Calculations on Ru5Rh [Cmmm] with BLYP yield an average DOS within approximately ±0.2 eV of the Fermi level of 1.070 states/eV per atom. With PBEsol+DMFT, we obtain for Ni2Se [Cmcm] (uniaxial [001] strain of +2%) a largest lasting magnetic moment of any d shell in the paramagnetic regime of 0.169 μB, a max. instantaneous d moment of 1.039 μB and a quasiparticle mass renormalization of 1.587. With r²SCAN, we obtain for Cd3BeS4 [I-42m] (+2% [110] uniaxial strain, lateral dimensions fixed) a hole effective mass mh* harmonically averaged over directions of 0.443 mₑ, a strain-induced change in total energy of 2.536 meV/atom and a uniaxial stress (+ tensile, − compressive) of 2.106 GPa. Calculations on SnCu2O4 [C2/m] with PBEsol+SOC yield a magnetic moment per atom of 0.3 Bohr magnetons per atom. With GGA-PBEsol, we obtain for Pd3Fe5Cr2 [P2/m] (remark: doubtful) an average DOS within approximately ±0.2 eV of the Fermi level of 0.992 states/eV per atom, a DOS spin polarization near EF of -20.23 % and a largest local magnetic moment (spin contribution) of 2.857 μB. Calculations on NbW5 [P4/mmm] with r²SCAN yield a mass per unit volume of 17.24 g/cc, an avg. NN distance rNN of 2.755 Å, a unit cell dimension a of 3.187 Å, a unit-cell parameter c of 9.601 Å and a ⟨d⟩ from the Nb site to its 8 NNs of 2.789 Å. Calculations on CoUPbBaO6 [P4/nmm] with HSE (remark: doubtful: it includes the strain energy of another functional's geometry) yield a ΔE relative to the F-43m configuration of -25.24 meV/atom. With r²SCAN, we obtain for GaAl6ScN8 [P3m1] (uniaxial [0001] strain of +3.6%) a unit cell dimension a of 3.136 Å, a unit-cell parameter c of 21.12 Å, a mass per unit volume of 3.588 g/cc, an avg. NN distance rNN of 1.923 Å, a smallest first-neighbour distance of scandium of 2.018 Å and a first-shell Sc bond distance (max.) of 2.208 Å. Calculations on ZnPb5Se6 [C2/m] (uniaxial [001] strain of +3%) with GGA-PBEsol (remark: doubtful: the gap is so narrow that the bands may be inverted) yield a hole effective mass mh* harmonically averaged over directions of 0.163 mₑ. Calculations on ThCr2Si2-type BaRu2As2 [I4/mmm] with AM05 yield a computed energy band gap of 0.0 eV. In the lab, BaRu2As2 (I4/mmm) shows a band gap of 0 eV (metallic, no gap). Calculations on Al3Ga5Se7S [P3m1] (+3% [11-20]/[0001] shear strain) with r2SCAN+D3(BJ) yield a hole effective mass mh* harmonically averaged over directions of 0.612 mₑ, a strain-induced change in total energy of 0.596 meV/atom and a shear stress τ of 0.267 GPa. With rVV10, we obtain for CSe2 [P4_2/mnm] (at a pressure of 3 GPa) a computed smallest direct gap of 1.482 eV. With r²SCAN, we obtain for Co7Hf2 [C2/m] (remark: doubtful) a unit cell dimension a of 4.656 Å, a b-axis lattice constant of 8.193 Å, a unit-cell parameter c of 6.299 Å and an avg. NN distance rNN of 2.448 Å. Calculations on wurtzite InP ((10-10) plane strained biaxially by -1.6%) with Vashishta (force field) yield a V/N of 25 Å³/atom. Measurements on unstrained InP (F-43m) find a volume of 25.03 Å³/atom (diffraction). With rev-vdW-DF2, we obtain for CrS2 [I-42d] a V/N of 21 Å³/atom. With GGA-PBEsol, we obtain for ordered TiSe1.5Te0.5 [P-6m2] (remark: doubtful: it includes the strain energy of another functional's geometry) a ΔEf of -0.9 eV atom⁻¹.